First-principles data

Within SCAN+rVV10, CoNi2Si4 (space group R-3m) is found to have a density of states within about 0.2 eV of the Fermi level of 0.361 states/eV per atom.
MgRh₄In₃ (space group Cmmm, #65) (at the lattice parameters of MgRh₄Al₃) was studied in r²SCAN, where its mean distance to the nearest neighbour equals 2.574 Å and its mean distance from the In site to its 8 nearest neighbours equals 2.609 Å.
Within GGA-PBEsol, CrMnNi₆ (space group P4/mmm, #123) is found to have a theoretical band gap of 0.00 eV.
Within AK13, Zr3Si5C8 (space group P3m1) is found to have a hole mass (harmonic mean over directions) of 0.295 m_e.
TiNbS₄ (space group C2/m, #12) was studied in r²SCAN, where its theoretical band gap equals 0.00 eV.
CS2 (space group C2/c) was studied in HSE06+D3(BJ), where its theoretical smallest direct gap equals 3.748 eV, its shear modulus (Hill average) equals 3.10 GPa, its Young's modulus (Hill average) equals 7.92 GPa and its Poisson's ratio (Hill average) equals 0.276.
Within PBE0, ZrSHCl (space group R3m, #160) is found to have a theoretical smallest direct gap of 3.791 eV.
In experiments on C4HN5 (P21/c), a = 6.016, b = 11.217, c = 7.562 Å (single crystal, 200 K, single-crystal X-ray diffraction, on the paper's own axes). C4HN5 (space group P21/c) was studied in r2SCAN+D3(BJ), where its lattice constant a equals 5.986 Å, its lattice constant b equals 10.93 Å, its lattice constant c equals 7.513 Å, its density equals 1.613 g/cm³, its mean distance to the nearest neighbour equals 1.196 Å and its β of the conventional cell equals 94.12 °.
SnGe3C10 (space group R3m) was studied in GGA-PBEsol, where its density of states within about 0.4 eV of the Fermi level equals 0.090 states/eV per atom.
Within SevenNet-l3i5 (machine-learned potential), Y2O (space group P-3m1) is found to have a volume of 20.4 Å³ per atom.
Within r²SCAN, AlNi₂Cu₅ (space group C2/m, #12) (at 5 GPa) is found to have a longest distance from Al to its first shell of neighbours of 2.542 Å and a change in volume of -2.709 %.
TiFe4Al8 (space group I4/mmm) (at 5 GPa) was studied in GGA-PBEsol, where its elastic constant C13 equals 75.13 GPa, its elastic constant C33 equals 324.3 GPa, its elastic constant C44 equals 81.26 GPa, its largest spin moment on one atom equals 1.225 μB, its Poisson's ratio (Hill average) equals 0.240 and its longitudinal speed of sound in a polycrystal equals 7.883 km/s.
Experimentally, Bi2WO6 (Pca21) has a volume of 13.55 Å³/atom (diffraction). Within PET-OMat-S (machine-learned potential), Bi₂WO₆ (space group Aea2, #41) is found to have a volume of 14.4 Å³ per atom.
Within rev-vdW-DF2, Zr₂S₂SeTe (space group Cm, #8) is found to have a volume of 25.2 Å³ per atom.
Within DFT-LDA, NbCo₃ (space group I4/mmm, #139) is found to have a volume of 11.4 Å³ per atom.
Within GGA-PBEsol, Sc4C2SbAs (space group P-6m2) (+0.5% biaxial strain in the (11-20) plane) is found to have a theoretical band gap of 0.00 eV.
GaS (space group R3̄m, #166) ((101̄0)-plane biaxial strain: +1%) was studied in r2SCAN+rVV10 (remark: doubtful), where its mean electron effective mass equals 0.54 electron masses.
Within rev-vdW-DF2, In3Al3S2Te4 (space group Cm) is found to have a volume of 31.0 Å³ per atom.
Within optPBE-vdW, 4H-ZnS (initial space group P63mc) is found to have an energy relative to the P3m1 structure of 1.74 meV/atom.
Sr₂TeI₂ (space group P3̄m1, #164) was studied in PET-OMat-S+D3(BJ) (machine-learned potential) (remark: without LO-TO splitting), where its highest zone-center phonon frequency equals 153 cm⁻¹.
Within PET-MAD-S 1.6 (machine-learned potential), B₄PAsSb₂ (space group Pmm2, #25) (remark: without LO-TO splitting) is found to have a highest zone-center phonon frequency of 733 cm⁻¹.
Within BEEF-vdW, CdZn3SnO6 (space group R3m) is found to have a volume of 13.4 Å³ per atom.
Pb₃SnCd₂Te₆ (space group P3̄m1, #164) (P3̄m1 ordering, 0% unlike pairs) was studied in r²SCAN, where its energy relative to the P3m1 order equals -0.361 meV/atom.
C5H4P2O3Se2 (space group P-1) (at 2 GPa) was studied in HSE06+D3, where its volume equals 13.4 Å³ per atom.